- tetragonal Ni₄AgZn₅ (No. 123), uniaxially strained by -1.5% along [110]: DFT-LDA density of states within about 0.2 eV of the Fermi level 0.332 states/eV per atom
- trigonal MgAl₂SiO₆ (No. 164), -3% biaxial strain parallel to (0001): GW (G0W0@PBEsol) calculated smallest direct gap 5.063 eV
- hexagonal HfSiO₄ (No. 187), -3% biaxial strain parallel to (0001): GGA-PBEsol (remark: without LO-TO splitting) highest zone-center phonon frequency 1189 cm-1; vs experiment: unstrained HfSiO4 (I41/amd): highest zone-centre phonon = 1018 cm⁻¹ (Raman spectroscopy)
- wurtzite SiGe, hexagonal wurtzite as starting point: PET-MAD-S 1.6 (machine-learned potential) volume 21.4 Å³/atom
- WReS₄, ultrathin sheet, ε_xx = +2%, other strain components zero, x ∥ shortest lattice vector: GGA-PBEsol work function 4.26 eV
- orthorhombic InAlPAs (No. 25), P = 0.5 GPa: GGA-PBE lowest optical phonon at the zone centre (negative if imaginary) 79.22 cm⁻¹
- orthorhombic Ba₃AlAs₃ (No. 64), +0.75% shear deformation between [010] and [001]: GGA-PBE hole mass (harmonic mean over directions) 0.804 m_e, energy relative to the unstrained cell 0.126 meV/atom, shear stress 0.140 GPa
- brownmillerite Ba₂In₂O₅, uniaxially strained by -2.25% along [100]: PET-MAD-S 1.6 (machine-learned potential) volume 17.0 Å³/atom; vs experiment: unstrained Ba2In2O5 (Ima2): volume = 16.97 Å³/atom (diffraction)
- Ti₄SeS₇, ultrathin sheet, ε_xx = +1.5%, other strain components zero, x ∥ shortest lattice vector: DFT-LDA (remark: doubtful: the cells may differ in a second way, such as a distortion that only some of them made, so their differences needn't come from the stated change) energy relative to the unstrained cell 1.717 meV/atom, uniaxial stress, positive in tension 1.230 N/m
- orthorhombic FeSO₄ (No. 62): PBE+U lattice constant a 8.822 Å, lattice constant b 6.912 Å, lattice constant c 4.885 Å; vs experiment: a = 8.704, b = 6.801, c = 4.787 Å (293 K, diffraction, on the paper's own axes)
- orthorhombic Sr₂InVS₆ (No. 25), P = 4 GPa: GGA-PBEsol longest distance from V to its first shell of neighbours 2.363 Å, change in volume -7.212 %
- InSi2VO8 (I-4m2): DFT-LDA volume 9.9 Å³/atom
- ZrS₂, ultrathin sheet: HSE electron affinity 5.00 eV
- CsCl-type RuAl, +1.2% biaxial strain parallel to (001): MACE-MPA-0 (machine-learned potential) (remark: without LO-TO splitting) highest zone-center phonon frequency 276 cm-1
- tetragonal CTiO₄ (No. 141): GGA-PBE formation energy -2.00 eV/atom
- TaSnS₂Se₂, ultrathin sheet, biaxial in-plane strain ε = -1.6%: GGA-PBE calculated band gap 0.00 eV
- tetragonal W₄N₃ (No. 139): revTPSS (remark: doubtful: it includes the strain energy of another functional's geometry) formation energy 0.05 eV/atom
- Hg2Zn3S4Se (R3m): PET-OMAD-S (machine-learned potential) bulk modulus 65 GPa
- trigonal Mo₂Se₃Te (No. 156), +0.75% biaxial strain parallel to (0001): r²SCAN hole mass (harmonic mean over directions) 0.989 m_e
- monoclinic SnWO₅ (No. 6), -1.6% biaxial strain parallel to (001): r²SCAN (remark: doubtful) mean electron effective mass 0.77 m_e
- Ni3CdGe4Se8 (Pm): GGA-PBE mean distance from the Se site to its first shell of neighbours 2.472 Å
- orthorhombic CdSnO₃: GGA-PBEsol energy relative to the Cm structure -101.1 meV/atom
- orthorhombic Sb₃B₅N₈ (No. 25), P = 1 GPa: rev-vdW-DF2 calculated band gap 0.00 eV
- cubic Hf₄Co₇Ge₆ (No. 229), -1.5% biaxial strain parallel to (110): rev-vdW-DF2 density of states within about 0.4 eV of the Fermi level 0.468 states/eV per atom